Computed values

| Formula | Symmetry | System | Method | Result | observed |
|---|---|---|---|---|---|
| SrCu2As4 | I4/mmm | - | HSEsol | net spin moment 0.0 μB/atom | - |
| CsBiSe2 | C2/c | - | HSE06 | calculated Eg 2.2 eV | - |
| CsLiZnS2 | P4222 | - | r2SCAN+rVV10 | formation energy from the elements -1.4 eV per atom | - |
| CrCl2·2H2O | C2/m | - | r2SCAN+rVV10 | formation energy from the elements -1.2 eV per atom | CrCl2(H2O)2 (phase not stated): formation enthalpy = -237.1 kcal/mol (298 K) |
| FrTlY2Te4 | P2/m | - | HSE06 | calculated Eg 1.7 eV | - |
| Cu3Ti2O6 | C2/m | - | r²SCAN | calculated minimum direct band gap 0.77 eV | - |
| CaAgBr3 | P-3m1 | - | DD-r2SCANH with spin-orbit coupling | Eg^dir − Eg (DD-r2SCANH) 0.00 eV | - |
| NbBr4F | I4/m | start: HSE06 | GW (G₀W₀@HSE06) | calculated Eg 3.2 eV | - |
| TlVI3 | P63/mmc | - | PBE | average volume per atom 37 Å³/atom | - |
| CNCl3 | Cmc21 | - | r2SCAN+D4 | theoretical density 1.90 g/cm3; energy relative to the most stable decomposition products 260 meV/atom | - |
| UCuP2 | I4/mmm | - | PBE | maximum local magnetic moment 1.61 μ_B; μ_0M_s 0.33 T; magnitude of the spin polarisation of the Fermi-level density of states 74 %; energy advantage of parallel spin alignment over the best alternative arrangement 18 meV per magnetic atom | net moment = 0.245 μB/atom (by magnetic measurements, on a single crystal) |
| tavorite-type Fe(SO4)(OH) | C2/c | - | a test of r2SCAN+rVV10's magnetic order (no splitting calculated) | average altermagnetic splitting ⟨ΔE⟩ from HSE06 0.000 eV | - |